First-principles data

formula, space group, case, measured, theory, volume [Å^3/atom]
hexagonal W3VS8, P-6m2, "biaxial ε_∥ = -1.5%, (0001) plane", -, PBE+D3(BJ), 16.7
B2 ZrRu, Pm-3m, -, volume 17.21 Å³/atom (diffraction), PBEsol, 16.8
hexagonal Ni3Pd, P-6m2, -, -, EAM (force field), 12.1
monoclinic K4AgAuSbAs, Cm, "biaxial ε_∥ = +0.75%, (001) plane", -, PBEsol, 31.2
PtMoS4, P2/m, at 1 GPa, -, rev-vdW-DF2, 18.1
MoW, Cmm2, -, -, PBE, 16.0
tetragonal CdCu2, I4/mmm, -, -, PBE, 14.8
BaPbSn2O6, P4/mmm, -, -, PBEsol, 13.8
CsCl-type MgPd, Pm-3m, -, volume 15.78 Å³/atom (diffraction), EAM (force field), 17.9
trigonal W2MoO9, P-3m1, +1.5% uniaxial strain parallel to [0001], -, SevenNet-l3i5 (machine-learned potential), 14.4
hexagonal Cu2NiSe3, P-6m2, under an applied pressure of 6 GPa, -, SevenNet-l3i5 (machine-learned potential), 18.4
trigonal ScVI6, P-31m, -, -, PBE+D3(BJ), 35.6
monoclinic ordered Mg0.75Zn0.25O, C2/m, "biaxial ε_∥ = -3.6%, (001) plane", -, PET-OMAD-S+D3(BJ) (machine-learned potential), 8.8
monoclinic ordered Mg0.5Zn0.5O, Cm, "biaxial ε_∥ = -0.5%, (010) plane", -, SevenNet-0 (machine-learned potential), 12.3
trigonal Ga5AlP6, P3m1, -1% uniaxial strain parallel to [1-100], -, PBE, 20.7
MgPb, R-3m, -, -, PBE, 26.9